Mg2PtSn (space group #194) was studied in SevenNet-0 (machine-learned potential), where its shear modulus (Hill average) equals 22.90 GPa, its Young's modulus (Hill average) equals 63.73 GPa, its elastic constant C11 equals 137.9 GPa, its elastic constant C12 equals 109.2 GPa, its elastic constant C13 equals 60.02 GPa and its elastic constant C33 equals 150.6 GPa.
BiScO3 (space group #161) was studied in PET-OMAD-S (machine-learned potential), where its shear modulus (Hill average) equals 44.77 GPa, its Young's modulus (Hill average) equals 117.4 GPa, its elastic constant C11 equals 199.8 GPa, its elastic constant C12 equals 110.3 GPa, its elastic constant C13 equals 56.91 GPa and its elastic constant C33 equals 129.8 GPa.
Within DFT (PBEsol), In3AlGaSb5 (space group Cm) is found to have a shear modulus (Hill average) of 23.80 GPa, a Young's modulus (Hill average) of 60.89 GPa, a highest zone-centre vibration of the computed cell of 298.4 cm⁻¹, an energy of mixing from In3Ga2Sb5 and In3Al2Sb5 in the Cm structure of 0.566 meV/atom, a Poisson's ratio (Hill average) of 0.280 and a Vickers hardness (empirical estimate) of 3.593 GPa.
Within DFT-LDA, Rb2SeI6 (space group #225) is found to have a shear modulus (Hill average) of 7.41 GPa, a Young's modulus (Hill average) of 20.29 GPa, an elastic constant C11 of 29.96 GPa, an elastic constant C12 of 23.66 GPa and an elastic constant C44 of 12.99 GPa.
ScInPbI6 (space group #149) was studied in PET-OMat-S (machine-learned potential), where its shear modulus (Hill average) equals 4.41 GPa, its Young's modulus (Hill average) equals 11.68 GPa, its elastic constant C11 equals 21.93 GPa, its elastic constant C12 equals 12.42 GPa, its elastic constant C13 equals 7.35 GPa and its elastic constant C33 equals 11.07 GPa.
RbTe (space group #55) was studied in DFT (PBEsol), where its shear modulus (Hill average) equals 9.55 GPa, its Young's modulus (Hill average) equals 23.73 GPa, its Poisson's ratio (Hill average) equals 0.242, its longitudinal speed of sound in a polycrystal equals 2.454 km/s and its transverse speed of sound in a polycrystal equals 1.431 km/s.
Within DFT (PBEsol), Ba2LuPO6 (space group Fm-3m) is found to have a shear modulus (Hill average) of 102.7 GPa, a Young's modulus (Hill average) of 256.4 GPa, a Poisson's ratio (Hill average) of 0.249, a longitudinal speed of sound in a polycrystal of 6.310 km/s and a transverse speed of sound in a polycrystal of 3.650 km/s.
SrZrSO6 (space group P312) was studied in MACE-MPA-0 (machine-learned potential), where its shear modulus (Hill average) equals 43.42 GPa, its Young's modulus (Hill average) equals 113.2 GPa, its elastic constant C11 equals 199.8 GPa, its elastic constant C12 equals 100.8 GPa, its elastic constant C13 equals 42.28 GPa and its elastic constant C33 equals 134.3 GPa.
BaPb2SnTe4 (space group #10) was studied in DFT (PBEsol), where its shear modulus (Hill average) equals 21.35 GPa, its Young's modulus (Hill average) equals 54.60 GPa, its Poisson's ratio (Hill average) equals 0.279, its longitudinal speed of sound in a polycrystal equals 3.154 km/s and its transverse speed of sound in a polycrystal equals 1.747 km/s.
Within MACE-MPA-0 (machine-learned potential), NbRuNiCu (space group #47) is found to have a shear modulus (Hill average) of 93.30 GPa, a Young's modulus (Hill average) of 246.9 GPa, a Poisson's ratio (Hill average) of 0.323, a longitudinal speed of sound in a polycrystal of 6.077 km/s, a transverse speed of sound in a polycrystal of 3.106 km/s and an elastic Debye temperature of 434.3 K.
CsCdP (space group P-6m2) was studied in DFT (PBEsol), where its shear modulus (Hill average) equals 19.08 GPa, its Young's modulus (Hill average) equals 47.68 GPa, its elastic constant C11 equals 83.11 GPa, its elastic constant C12 equals 32.60 GPa and its elastic constant C13 equals 8.66 GPa.
Sc3GaO (space group #194) was studied in DFT (PBEsol), where its shear modulus (Hill average) equals 65.26 GPa, its Young's modulus (Hill average) equals 160.1 GPa, its elastic constant C11 equals 196.7 GPa, its elastic constant C12 equals 50.26 GPa, its elastic constant C13 equals 45.52 GPa and its elastic constant C33 equals 201.4 GPa.
YSc2In3Se6 (space group #12) was studied in SevenNet-0 (machine-learned potential), where its shear modulus (Hill average) equals 19.32 GPa, its Young's modulus (Hill average) equals 49.94 GPa, its Poisson's ratio (Hill average) equals 0.292, its longitudinal speed of sound in a polycrystal equals 3.596 km/s, its transverse speed of sound in a polycrystal equals 1.948 km/s and its elastic Debye temperature equals 215.5 K.
Ti3Nb3Ir2 (space group #155) was studied in MACE-MPA-0 (machine-learned potential), where its shear modulus (Hill average) equals 42.75 GPa, its Young's modulus (Hill average) equals 119.0 GPa, its elastic constant C11 equals 235.1 GPa, its elastic constant C12 equals 151.7 GPa, its elastic constant C13 equals 156.8 GPa and its elastic constant C33 equals 257.6 GPa.
PtTe2 (space group #205) was studied in DFT (PBEsol), where its shear modulus (Hill average) equals 29.73 GPa, its Young's modulus (Hill average) equals 81.62 GPa, its elastic constant C11 equals 145.8 GPa, its elastic constant C12 equals 87.66 GPa, its elastic constant C44 equals 30.15 GPa and its Poisson's ratio (Hill average) equals 0.373.
Within MACE-MPA-0 (machine-learned potential), Ag2CuSiTe4 (space group #121) is found to have a shear modulus (Hill average) of 12.11 GPa, a Young's modulus (Hill average) of 33.02 GPa, an elastic constant C11 of 48.40 GPa, an elastic constant C12 of 33.21 GPa, an elastic constant C13 of 36.54 GPa and an elastic constant C33 of 55.95 GPa.
Within DFT (PBEsol), K2CoF2Br2 (space group #12) is found to have a shear modulus (Hill average) of 12.16 GPa, a Young's modulus (Hill average) of 31.43 GPa, a largest spin moment on one atom of 2.432 μB, a Poisson's ratio (Hill average) of 0.292, a longitudinal speed of sound in a polycrystal of 3.382 km/s and a transverse speed of sound in a polycrystal of 1.834 km/s.
Within PET-MAD-S 1.6 (machine-learned potential), NbSi5C6 (space group #156) is found to have a shear modulus (Hill average) of 140.6 GPa, a Young's modulus (Hill average) of 343.8 GPa, an elastic constant C11 of 432.2 GPa, an elastic constant C12 of 104.4 GPa, an elastic constant C13 of 77.77 GPa and an elastic constant C33 of 478.0 GPa.
Within MACE-MPA-0 (machine-learned potential), Cr5Ru3 (space group P4/mmm) (remark: doubtful: the cell is unstable against strain in DFT) is found to have a shear modulus (Hill average) of 93.02 GPa, a Young's modulus (Hill average) of 244.0 GPa, an elastic constant C11 of 301.3 GPa, an elastic constant C12 of 139.2 GPa, an elastic constant C13 of 190.3 GPa and an elastic constant C33 of 316.2 GPa.
Within N12, BaTa2O6 (space group Pbam) is found to have a shear modulus (Hill average) of 69.34 GPa, a Young's modulus (Hill average) of 177.9 GPa, a Poisson's ratio (Hill average) of 0.282, a longitudinal speed of sound in a polycrystal of 5.329 km/s and a transverse speed of sound in a polycrystal of 2.934 km/s.
Zn2SO (space group Pm) was studied in MACE-MPA-0 (machine-learned potential), where its shear modulus (Hill average) equals 32.80 GPa, its Young's modulus (Hill average) equals 87.28 GPa, its highest zone-centre vibration of the computed cell equals 433.6 cm⁻¹, its energy of mixing from ZnO and ZnS in the R3m structure equals 66.29 meV/atom, its Poisson's ratio (Hill average) equals 0.330 and its longitudinal speed of sound in a polycrystal equals 5.261 km/s.
Within DFT (r2SCAN), In4Bi3Sb (space group #215) is found to have a shear modulus (Hill average) of 17.67 GPa, a Young's modulus (Hill average) of 45.87 GPa, a highest zone-centre vibration of the computed cell of 159.3 cm⁻¹, an energy of mixing from InSb and InBi in the F-43m structure of 3.524 meV/atom, a Poisson's ratio (Hill average) of 0.298 and a longitudinal speed of sound in a polycrystal of 3.038 km/s.
Al7As5Sb2 (space group #119) was studied in PET-OMat-S (machine-learned potential), where its shear modulus (Hill average) equals 35.67 GPa, its Young's modulus (Hill average) equals 89.64 GPa, its elastic constant C11 equals 115.8 GPa, its elastic constant C12 equals 23.47 GPa, its elastic constant C13 equals 44.87 GPa and its elastic constant C33 equals 93.69 GPa.
TiRhAs (space group #216) was studied in PET-OMat-S (machine-learned potential), where its shear modulus (Hill average) equals 47.18 GPa, its Young's modulus (Hill average) equals 126.8 GPa, its elastic constant C11 equals 175.8 GPa, its elastic constant C12 equals 115.8 GPa, its elastic constant C44 equals 63.89 GPa and its Poisson's ratio (Hill average) equals 0.344.
Hf3TiSe8 (space group #12) was studied in PET-OMAD-S (machine-learned potential), where its shear modulus (Hill average) equals 39.81 GPa, its Young's modulus (Hill average) equals 96.34 GPa, its Poisson's ratio (Hill average) equals 0.210, its longitudinal speed of sound in a polycrystal equals 3.887 km/s, its transverse speed of sound in a polycrystal equals 2.355 km/s and its elastic Debye temperature equals 270.8 K.
Within PET-OMAD-S (machine-learned potential), Sr2AuSb (space group #123) is found to have a shear modulus (Hill average) of 24.19 GPa, a Young's modulus (Hill average) of 60.75 GPa, an energy relative to the Fm-3m structure of 69.54 meV/atom, a Poisson's ratio (Hill average) of 0.256, a longitudinal speed of sound in a polycrystal of 3.233 km/s and a transverse speed of sound in a polycrystal of 1.852 km/s.
Within MACE-MPA-0 (machine-learned potential), K3RbLi2Bi2 (space group Pm) is found to have a shear modulus (Hill average) of 6.60 GPa, a Young's modulus (Hill average) of 16.97 GPa, a highest zone-centre vibration of the computed cell of 411.4 cm⁻¹, an energy of mixing from Rb2LiBi and K2LiBi in the Cmcm structure of 2.476 meV/atom, a Poisson's ratio (Hill average) of 0.286 and a longitudinal speed of sound in a polycrystal of 2.535 km/s.
Y2Sc2Ge2N (space group #139) was studied in PET-OMat-S (machine-learned potential), where its shear modulus (Hill average) equals 55.81 GPa, its Young's modulus (Hill average) equals 138.3 GPa, its elastic constant C11 equals 185.3 GPa, its elastic constant C12 equals 45.47 GPa, its elastic constant C13 equals 46.67 GPa and its elastic constant C33 equals 148.6 GPa.
BeAg2SiSe4 (space group I-4) was studied in PET-OMat-S (machine-learned potential), where its shear modulus (Hill average) equals 19.93 GPa, its Young's modulus (Hill average) equals 53.44 GPa, its elastic constant C11 equals 80.69 GPa, its elastic constant C12 equals 48.40 GPa, its elastic constant C13 equals 45.83 GPa and its elastic constant C33 equals 66.00 GPa.
Within SevenNet-l3i5 (machine-learned potential), SrMg4 (space group #87) is found to have a shear modulus (Hill average) of 10.40 GPa, a Young's modulus (Hill average) of 27.46 GPa, an elastic constant C11 of 44.71 GPa, an elastic constant C12 of 18.40 GPa, an elastic constant C13 of 16.81 GPa and an elastic constant C33 of 37.01 GPa.
As measured, MgB2 (P6/mmm) has a shear modulus of 115.6 GPa (polycrystal, 295 K, resonant ultrasound spectroscopy) and a Young's modulus of 273.5 GPa (ceramic, resonant ultrasound spectroscopy). AlB2-type MgB2 was studied in PET-OMAD-S (machine-learned potential), where its shear modulus (Hill average) equals 121.8 GPa, its Young's modulus (Hill average) equals 288.7 GPa, its elastic constant C11 equals 442.8 GPa, its elastic constant C12 equals 77.40 GPa, its elastic constant C13 equals 16.35 GPa and its elastic constant C33 equals 305.4 GPa.
In4NP2As (space group #6) was studied in GFN1-xTB (tight binding), where its shear modulus (Hill average) equals 20.99 GPa, its Young's modulus (Hill average) equals 56.59 GPa, its Poisson's ratio (Hill average) equals 0.348, its Vickers hardness (empirical estimate) equals 3.170 GPa, its longitudinal speed of sound in a polycrystal equals 4.153 km/s and its transverse speed of sound in a polycrystal equals 2.005 km/s.